Computed values

According to r2SCAN, Pb2TaO4 (space group I4/mmm) (at 2 GPa) has a mean atomic volume of 15.0 Å3/atom.
According to PET-OMAD-S (machine-learned potential), magnesium metasilicate (space group R32, #155) has a mean atomic volume of 8.7 Å3/atom. Measurements on MgSiO3 (Pbca) find a volume of 10.42 Å³/atom (diffraction).
At the r2SCAN level, BaCaAuAs (space group F-43m, #216) shows a mean atomic volume of 27.9 Å3/atom.
According to r²SCAN+SOC, YNi3ZnAl (space group P2/m) has a mean atomic volume of 14.5 Å3/atom.